Simulation summary

triclinic ordered ZrBr2.5Cl1.5 (space group P1), +2.4% biaxial (010) strain at constant perpendicular cell length by GLLB-SC → calculated smallest direct gap 4.849 eV
Tl2InGaSe4 (space group I-42m) by HSE06@PBE → calculated smallest direct gap 1.157 eV
SrBiO2I (space group Cmcm), +0.5% biaxial strain in the (010) plane by PBE0@PBE → calculated smallest direct gap 4.961 eV
GeC, 2D form, ε = +1.6% along the shortest lattice translation, zero transverse strain by HSEsol → calculated smallest direct gap 2.784 eV
cubic MoCl6 (space group Im-3m) by HSE06 hybrid DFT → calculated smallest direct gap 2.430 eV
rhombohedral PbHgS2 (space group R3m) by GLLB-SC → calculated smallest direct gap 1.760 eV
tetragonal GeTiO3 (space group P4mm) by SCAN → calculated smallest direct gap 3.061 eV
monoclinic SiO2 (space group C2) by HSE06+D3(BJ)-ATM → calculated smallest direct gap 7.421 eV; vs lab value: SiO2 (P42/mnm): optical gap = 8.75 eV (single crystal, 290 K, optical absorption threshold)